We ran PBEsol on the (010) surface of Mg2Bi in Amm2 (5.3 Å film) and found that its N(E) within ~0.2 eV of E_F is 0.421 states/eV per atom. We ran LDA on the (010) face of orthorhombic ordered W0.5Mo0.5 in #65 (11.1-Å-thick slab) and found that its N(E) within ~0.2 eV of E_F is 0.738 states/eV per atom. When the (010) face of beta-tungsten diphosphide (5.6-Å-thick slab) is calculated with PBE, the N(E) within ~0.2 eV of E_F is 0.776 states/eV per atom. We ran PBE on the (10-10) face of hexagonal iron monosilicide in #194 (7.2-Å-thick slab) and found that its N(E) within ~0.2 eV of E_F is 0.903 states/eV per atom and its maximum site-projected spin moment is 1.090 μ_B. We ran PBEsol on the (001) surface of HfGa2 in I41/amd (12.6 Å film) and found that its N(E) within ~0.2 eV of E_F is 0.318 states/eV per atom. When Co (cubic close-packed (fcc), nanocrystalline, Fm-3m) is measured, the ordered moment is 1.8 μB (film, 21.6 nm, for Co, 300 K, SQUID magnetometry). We ran rev-vdW-DF2 on fcc cobalt and found that its N(E) within ~0.2 eV of E_F is 1.163 states/eV per atom, its mean carrier speed at the Fermi energy is 3.696 10⁵ m/s, its spin polarisation of the electronic states near the Fermi level is -73.92 % and its maximum site-projected spin moment is 1.595 μ_B. When the (001) face of β-iron monoboride in #62 (5.9-Å-thick slab) is calculated with r2SCAN, the N(E) within ~0.2 eV of E_F is 0.397 states/eV per atom, the spin polarisation of the electronic states near the Fermi level is -17.20 % and the maximum site-projected spin moment is 2.546 μ_B. When Ti2HfCN2 in I4/mmm is calculated with PBEsol, the N(E) within ~0.2 eV of E_F is 0.365 states/eV per atom. We ran PBEsol on tetragonal Fe2 Mg1 O3 in #139 and found that its N(E) within ~0.2 eV of E_F is 0.330 states/eV per atom, its spin polarisation of the electronic states near the Fermi level is -95.45 % and its maximum site-projected spin moment is 3.407 μ_B. We ran PBE on the (110) face of orthorhombic Ge2 Si2 Ta1 Ti1 in #22 (8.4-Å-thick slab) and found that its N(E) within ~0.2 eV of E_F is 0.601 states/eV per atom. We ran PBEsol on the (101) face of tetragonal Ru3 Ta2 Ti1 in #123 (11.6-Å-thick slab) and found that its N(E) within ~0.2 eV of E_F is 0.795 states/eV per atom. When the (11-20) surface of Pb3C2Ge in P3m1 (3.9 Å film) is calculated with PBEsol (remark: doubtful), the N(E) within ~0.2 eV of E_F is 0.272 states/eV per atom. We ran r2SCAN+rVV10 on monoclinic S2 Se2 Sn1 Ti1 in #10 and found that its N(E) within ~0.2 eV of E_F is 0.192 states/eV per atom. We ran r2SCAN on the (111) face of fcc copper (4.2-Å-thick slab) and found that its N(E) within ~0.2 eV of E_F is 0.336 states/eV per atom. We ran PBE on the (100) face of monoclinic Ti1 W4 in #12 (19.4-Å-thick slab) and found that its N(E) within ~0.2 eV of E_F is 0.780 states/eV per atom. When the (0001) face of alpha-titanium(III) oxide (7.0-Å-thick slab) is calculated with LDA, the N(E) within ~0.2 eV of E_F is 1.244 states/eV per atom. When a two-dimensional crystal of rhombohedral P1 Te2 Ti1 Zr1 in #160 (layer count 1) is calculated with LDA (VWN), the N(E) within ~0.2 eV of E_F is 0.498 states/eV per atom. When the (001) face of rock salt hafnium carbide (4.6-Å-thick slab) is calculated with LDA, the N(E) within ~0.2 eV of E_F is 0.142 states/eV per atom. When CoNiAsSb in P3m1 is calculated with PBEsol, the N(E) within ~0.2 eV of E_F is 0.619 states/eV per atom and the mean carrier speed at the Fermi energy is 4.690 10⁵ m/s. When monoclinic ordered W0.5Mo0.5Si2 in #12 is calculated with PBE, the N(E) within ~0.2 eV of E_F is 0.087 states/eV per atom. We ran revPBE on the (110) surface of IrCo2Ni in Pmmm (6.3 Å film) (remark: not the ground state) and found that its N(E) within ~0.2 eV of E_F is 1.405 states/eV per atom, its spin polarisation of the electronic states near the Fermi level is -31.00 % and its maximum site-projected spin moment is 1.867 μ_B. We ran PBEsol on ZrTiN2 in P4/mmm and found that its N(E) within ~0.2 eV of E_F is 0.424 states/eV per atom and its mean carrier speed at the Fermi energy is 7.204 10⁵ m/s. When the (100) surface of VWSi4 in Cmmm (11.2 Å film) is calculated with r2SCAN+rVV10, the N(E) within ~0.2 eV of E_F is 0.595 states/eV per atom. We ran PBE on the (0001) face of CrSi2-type HfSn2 (5.1-Å-thick slab) and found that its N(E) within ~0.2 eV of E_F is 0.896 states/eV per atom.